ZnTl2SiS4 (C2/m, no. 12) was studied in MACE-MPA-0 (machine-learned potential), where its V/N equals 23.0 Å3/atom.

PbCdIn3Ca3 (R-3m, no. 166) was studied in MACE-MPA-0 (machine-learned potential), where its V/N equals 29.1 Å3/atom.

ordered SnS0.5Se1.5 (P3m1, no. 156) (-1.5% biaxial strain parallel to (0001)) was studied in PET-OMat-S+D3(BJ) (machine-learned potential), where its V/N equals 24.5 Å3/atom.

Ni3PdSi4 (Pm, no. 6) (+0.75% biaxial strain parallel to (001)) was studied in PET-OMat-S (machine-learned potential), where its V/N equals 13.0 Å3/atom.

ordered SnS0.125Te0.875 (Pmmm, no. 47) was studied in PBEsol, where its V/N equals 30.2 Å3/atom.

Experimentally, InN (P63mc) has a volume of 15.39 Å³/atom (diffraction). InN (F-43m) was studied in PBE+D3, where its V/N equals 15.7 Å3/atom.

Measurements on Pt3Fe (Pm-3m) at ambient pressure find a volume of 14.42 Å³/atom (diffraction). Pt3Fe (P4/mmm, no. 123) (at a pressure of 4.5 GPa) was studied in MEAM (force field), where its V/N equals 14.0 Å3/atom.

Within PBE, Ta2Mn2O7 (Fd-3m, no. 227) (+1.6% biaxial strain parallel to (001)) (remark: not the ground state) is found to have a V/N of 12.8 Å3/atom.